DFT results

r2SCAN meta-GGA predicts that Nb2Cr2C3 (space group R-3m) (no spin) has an average volume per atom of 11 A^3/atom.

r2SCAN meta-GGA predicts that Al<sub>7</sub>Mg (space group #225) has a width of the photon-energy interval showing hyperbolic behaviour of 0.00 eV, a chroma in the L*a*b* color space of 2, a L* colour parameter of 95, a CIELAB a* of -1, a yellowness (b*) of 0.0 and a minimum principal-axis plasma energy ħω_p,min of 10.03 eV.

Boltzmann equation in r2SCAN+rVV10 predicts that In<sub>2</sub>CuAsS<sub>2</sub> (space group #119) (remark: without scattering by electrons) has an anisotropy factor κ<sub>lat</sub>(max)/κ<sub>lat</sub>(min) at room temperature from the BTE with the r2SCAN meta-GGA of 1.59, a minimum over directions of the lattice thermal conductivity κ<sub>l</sub> at room temperature from r2SCAN Boltzmann transport of 4.61 W/(m K) and a r2SCAN BTE lattice thermal conductivity at room temperature, averaged over x, y and z of 6.43 W/(m K).

HSEsol predicts that BaBi2Nb2O9 (space group I4/mmm) has a net magnetization of 0.0 μ_B/atom.

r2SCAN, from the optical spectrum gives 1T-palladium ditelluride a conduction-electron plasma energy of 5.64 eV. Experiment gives PdTe2 (P-3m1) a plasma energy of 4.5 eV (roughly, in the basal plane, at a low temperature, from the optical conductivity's spectral weight, on a single crystal).

r2SCAN+rVV10 predicts that ordered Mg<sub>0.5</sub>Hg<sub>0.5</sub>SiP<sub>2</sub> (space group #82) has a bulk modulus B of 84 GPa.

HSE06 with spin-orbit coupling predicts that KCO2N5 (space group P21/c) has a theoretical energy band gap of 4.2 eV.

r2SCAN meta-GGA gives OsCoS<sub>4</sub> (space group #14) a net magnetization of 0.2 μ_B/atom.

r2SCAN meta-GGA gives a (0 0 1)-oriented thallium borohydride surface (space group #137) a surface energy per unit area of 0.1 J m⁻².

r2SCAN+U+rVV10 gives chromium(III) iodide (space group #193) a net magnetization of 0.0 μ_B/atom. In experiments on CrI3 (R-3), the saturation moment per atom is 0.75 μB (SQUID magnetometry).

r2SCAN meta-GGA predicts that Sn<sub>2</sub>CuY (space group #129) has a bulk modulus B of 70 GPa.

AMSET without the carriers' screening of phonons (r2SCAN's bands fitted to HSE06's, with spin-orbit coupling) gives Sc<sub>2</sub>TeS<sub>2</sub> (space group #71) a POP share of the total electron scattering rate at 600 K (pure crystal) of 96 %, an n-type power factor anisotropy at 600 K (AMSET, best-axis peak over worst-axis value at the same doping) of 2.2, a peak n-type thermoelectric power factor S²σ at 600 K along the most favorable axis, from AMSET of 20.1 μW/(cm K²), an electrical conductivity σ calculated with AMSET for 10¹⁹ cm⁻³ electron doping at 600 K of 24 S/cm and an electron mobility at n = 10¹⁹ cm⁻³ and 600 K (AMSET) of 15 cm2/V·s.